At the PBE level, Al₂Zn (space group P3̄m1, no. 164) (-1% (0001) biaxial strain) shows a cell length a of 2.797 Å, an average nearest-neighbor distance ⟨d_NN⟩ of 2.797 Å and a minimum first-shell coordination distance d_min of Zn of 2.797 Å.

According to PBEsol+U, Sc₃PO₇ (space group R3m, no. 160) (remark: doubtful) has an electron effective mass of 5.14 m_e.

At the r2SCAN level, SnVO₄ (space group Pnc2, no. 30) shows a density of 5.958 g/cm^3, an average nearest-neighbor distance ⟨d_NN⟩ of 1.901 Å, a cell length a of 4.980 Å, a cell length b of 4.617 Å, a lattice parameter c of 5.663 Å and an avg. NN distance at the V site (4 neighbors) of 1.881 Å.

According to PBEsol, cupric telluride (space group F4̄3m, no. 216) has a D(E) averaged from about 0.2 eV below to about 0.2 eV above E_F of 0.713 states/eV per atom and an average Fermi velocity of 6.473 10⁵ m/s.

At the LDA level, AlLa₃O₆ (space group Pm, no. 6) (remark: doubtful: it includes the strain energy of another functional's geometry) shows an enthalpy of formation of -3.57 eV per atom.

According to LDA, Pb4Zn2SeTe5 (space group Pm) (-0.5% uniaxial strain along [100]) has a theoretical band gap of 0.52 eV.

At the r2SCAN level, PtNi3Si8 (space group Cmmm) shows a theoretical band gap of 0.00 eV.

According to rev-vdW-DF2, iron monoselenide (space group Cmme, no. 67) (ε_[010] = +3%, uniaxial) has a magnetization M of 0.00 Bohr magnetons per atom.

According to PBE, TaLi₂SbO₆ (space group R3̄, no. 148) (remark: without LO-TO splitting) has an ω_max(Γ) of 823 cm⁻¹.

At the PET-OMat-S (machine-learned potential) level, Mn2CoNi5 (space group Pmmm) shows a bulk modulus of 169 GPa.

At the PBEsol level, SiGe (space group Ama2) (+0.8% uniaxial strain along [100]) (remark: without LO-TO splitting) shows an ω_max(Γ) of 465 cm⁻¹. In experiments on Si0.5Ge0.5 (diamond-type random alloy, Fd-3m), the highest zone-centre phonon is 490 cm⁻¹ (film, 300 K, Raman scattering).

According to PBEsol, ZrNb3 (space group Cmmm) (+2.4% biaxial strain in the (001) plane) has a theoretical band gap of 0.00 eV. Experiment gives unstrained Zr0.25Nb0.75 (alloy) a band gap of 0 eV (metallic, no gap).

According to PBE, Al₅Pt (space group P4/mmm, no. 123) (lattice parameters set to NiAl₅ values) has an average nearest-neighbor distance ⟨d_NN⟩ of 2.723 Å and an avg. NN distance at the Pt site (12 neighbors) of 2.711 Å.

At the PBE level, ZrTe (space group P-6m2) (+1.5% biaxial strain in the (0001) plane) shows a min. optical phonon freq. at Γ (imag. as negative) of 196.2 cm⁻¹.

According to GFN1-xTB (tight binding), InAlP2 (space group P-4m2) (+1% uniaxial strain along [110]) has a min. optical phonon freq. at Γ (imag. as negative) of 67.98 cm⁻¹.

At the LDA level, Fe6Ga2C (space group P4/mmm) (-2.4% biaxial strain in the (100) plane) shows a D(E) averaged from about 0.2 eV below to about 0.2 eV above E_F of 0.861 states/eV per atom, a spin polarization ratio near the Fermi energy of -51.08 % and a highest spin magnetic moment among all atomic sites of 2.188 μ_B.

According to r2SCAN+rVV10, MoVSe₄ (space group P6̄m2, no. 187) has a theoretical band gap of 0.00 eV.

According to PBEsol, Ti₂Te₃ (space group P3̄1c, no. 163) (ε_[0001] = -1.6%, uniaxial) has a D(E) averaged from about 0.4 eV below to about 0.4 eV above E_F of 0.689 states/eV per atom, an E(ε) − E(0) of 1.678 meV/atom and a σ (uniaxial, tension positive) of -1.239 GPa.

According to WC, Bi₃Eu (space group P4/mmm, no. 123) (+1.5% (001) biaxial strain) has a magnetization M of 0.00 Bohr magnetons per atom.

At the WC level, B1 lithium chloride ((001) in-plane biaxial strain of +2%, no out-of-plane cell relaxation) shows an electron effective mass of 0.46 m_e.

At the PBEsol level, dicobalt silicide (space group P6₃/mmc, no. 194) shows an enthalpy of formation of -0.44 eV per atom. As measured, Co2Si (Co2Si type, orthorhombic, Pnma) has a formation enthalpy of -27.6 kcal/mol.

At the PBE level, a two-dimensional structure of TiHfS₆ (biaxial in-plane strain ε = -1%) shows a harmonic mean of the directional hole effective masses of 0.405 m_e.

At the LDA level, Bi₂Mg₂Sr (space group P3̄m1, no. 164) (ε_[112̄0] = +1.2%, uniaxial) shows a volume per atom of 30.6 Å³/atom.

At the HSEsol level, cubic calcium zirconium trioxide (space group Pm3̄m, no. 221) (under an applied pressure of 1.5 GPa) shows a theoretical band gap of 4.84 eV.